Computed values

trigonal GaAlN2 [P3m1, #156], (0001) plane strained biaxially by +0.5% by GGA-PBEsol (remark: doubtful) → hole mass (harmonic mean over directions) 0.954 m_e
tetragonal Mn2Co3Pt3 [P-4m2, #115] by MACE-MPA-0 (machine-learned potential) → shear modulus (Hill average) 93.57 GPa, Young's modulus (Hill average) 243.3 GPa, elastic constant C11 277.8 GPa, elastic constant C12 171.8 GPa, elastic constant C13 158.8 GPa, elastic constant C33 293.3 GPa
RbGd2Ag3Te5 [Cmcm] by PBE+U → largest spin moment on one atom 6.890 μB
hexagonal LuH3O3 [P63, #173], (11-20) plane strained biaxially by -3% by GGA-PBE → hole mass (harmonic mean over directions) 1.126 m_e
NaCl-type lanthanum nitride by LDA → volume 17.8 Å³ per atom; vs measured: volume 18.62 Å³/atom (diffraction)
tetragonal EuNi4Ge2 [P42/mnm, #136] by PBE+U → magnetic moment 1.02 μB per atom
rhombohedral HgZnS2 [R3m, #160], at 2 gigapascals by PET-MAD-S 1.6+D3(BJ) (machine-learned potential) → lowest optical phonon at the zone centre (negative if imaginary) 26.15 cm⁻¹
trigonal Mg4SSeTe2 [P3m1, #156] by GGA-PBE → hole mass (harmonic mean over directions) 0.505 m_e